Simulation summary

SiO₂ in Pna2₁ by non-SCC DFTB (tight binding) => volume 14 Å³ per atom; vs observed: SiO2 (P3221): volume 12.56 Å³/atom (diffraction)
InPt₅P in P4/mmm, Ge-on-P substitution, substituted fraction x = 1/4 by PET-MAD-S 1.6 (machine-learned potential) => substitution energy 0.3 eV
MnAlO3 in P-1, Zn substituting for Mn, 1 in 6 by r²SCAN => net spin moment of the cell 3 μB, largest spin moment on one atom 3.254 μB
C54 TiSi2 in Fddd, Nb substituting for Ti, 25% Nb by GGA-PBE => density of states within about 0.4 eV of the Fermi level 0.292 states/eV per atom
SnHfS₄ in Imma, (110) face, 5.1 Å slab by GGA-PBEsol => mean distance to the nearest neighbour 2.399 Å, distance between the film's outermost nuclei 3.488 Å, shortest distance between two atoms 2.367 Å
wurtzite BP in P6₃mc, (10-10) face, 8.3 Å slab by GGA-PBE (remark: doubtful: it includes the strain energy of another functional's geometry) => surface energy 1.5 J/m²
B1 SrO, (110) face, 9.1 Å slab by HSE => calculated band gap 2.6 eV; vs observed: bulk SrO (Fm-3m): band gap 5.8 eV
Ag₂ZrBaSb₄ in P4mm, W-on-Zr substitution, substituted fraction x = 1/4 by LDA => density of states within about 0.4 eV of the Fermi level 0.430 states/eV per atom
Al₂NP in P3m1 by GGA-PBE => lowest optical phonon at the zone centre (negative if imaginary) 146.6 cm⁻¹
ZrSe₂, 2D sheet by HSE => calculated band gap 1.2 eV
CdInAlO4 in R3m, Sn substituting for In, under +1.5% of biaxial strain in the (0001) plane (on the ordered crystal's own axes), 1 in 4 by r²SCAN (remark: doubtful: it includes the strain energy of another functional's geometry) => substitution energy 0.8 eV
NbZrN₂ in P-6m2 by r²SCAN => density of states within about 0.4 eV of the Fermi level 0.383 states/eV per atom
TaYO₄ in I-4m2 by MS2 (remark: doubtful: it includes the strain energy of another functional's geometry) => formation energy -3.3 eV per atom; vs observed: TaYO4 (M' monoclinic, P2/c): formation enthalpy -2067 kJ/mol (powder, 298 K, oxide melt solution calorimetry with literature oxide enthalpies)
TiSn3Si4S16 in I-4m2 by PET-MAD-S 1.6+D3(BJ) (machine-learned potential) => formation energy -0.7 eV per atom
SrSnP in P4/nmm, neutral P vacancy, 24-atom cell by GGA-PBEsol => largest shift of a host atom 0.257 Å
rhombohedral WS₂, 2D sheet, 3-layer stack by SevenNet-0+D3(BJ) (machine-learned potential) => cleavage energy 0.5 J/m²
SnTiHf₄SiGeO₁₆ in Pmmm by MACE-MPA-0 (machine-learned potential) => volume 11 Å³ per atom
3R-MoSe₂, 2D sheet, 1-layer-thick film by revTPSS => calculated band gap 1.6 eV; vs observed: MoSe2 (3-layer polytype, R3m): optical gap 1.51 eV (nanostructure, 2 layers, photoluminescence)
LaNi2SiGe in I4mm by SevenNet-0 (machine-learned potential) (remark: without LO-TO splitting) => highest zone-center phonon 304 cm⁻¹
Bi₃AlGa₂ in I-4m2 by GGA-PBEsol (remark: doubtful) => density of states within about 0.2 eV of the Fermi level 0.064 states/eV per atom
Al₃RhRu₂ in P-3m1 by SCAN (remark: doubtful: it includes the strain energy of another functional's geometry) => energy of mixing from RuAl and RhAl in the Pm-3m structure -40.71 meV/atom
CrB-type CaSi, (001) face, 3.9 Å slab by r²SCAN (remark: doubtful: it includes the strain energy of another functional's geometry) => surface energy 0.9 J/m²
PdTa2S4TeSe in Cm by GGA-PBEsol (remark: doubtful: it includes the strain energy of another functional's geometry) => formation energy -0.8 eV per atom
AlInSbAs in P3m1, Zn-on-In substitution (next to 3 As and 1 Sb), substituted fraction x = 1/9 by r²SCAN => lattice constant a 4.269 Å, lattice constant c 21.50 Å, mean distance from the doped site to its 4 nearest neighbours 2.518 Å, change in volume per atom -2.165 %
PtTiSe₃Te, 2D sheet by GGA-PBEsol (remark: doubtful) => work function 4.5 eV
TiMoN in C2/c, S substituting for N, 1 in 10 by GGA-PBE => density of states within about 0.4 eV of the Fermi level 0.557 states/eV per atom
Ga₃NAs₂ in P3m1, (11-20) face, 5.6 Å slab by MS2 (remark: doubtful: it includes the strain energy of another functional's geometry) => surface energy 0.5 J/m²
BiTlSe₂ in R-3m, Co-on-Tl substitution, +2% biaxial strain in the (0001) plane (indexed on the ordered cell), 1 in 7 by GGA-PBEsol => lattice constant a 4.322 Å, lattice constant c 20.74 Å, mean distance from the doped site to its 6 nearest neighbours 2.599 Å, change in volume per atom -4.915 %
NiTeSe in P3m1, (11-20) face, 5.6 Å slab by GGA-PBE => calculated band gap 0.0 eV
B2 CoFe in Pm-3m, (110) surface, 8.0 Å film by r²SCAN => work function 4.9 eV
Na2AlInSi4O12 in C2 by GGA-PBE => density 3.635 g/cm³, mean distance to the nearest neighbour 1.746 Å, lattice constant a 9.806 Å, lattice constant b 8.943 Å, lattice constant c 5.390 Å, β of the conventional cell 108.0 °
δ′-Ti2N in I41/amd by GGA-PBE (remark: doubtful: it includes the strain energy of another functional's geometry) => formation energy -1.3 eV per atom; vs observed: Ti2N (P42/mnm): formation enthalpy -397.4 kJ/mol (handbook value quoted as experimental)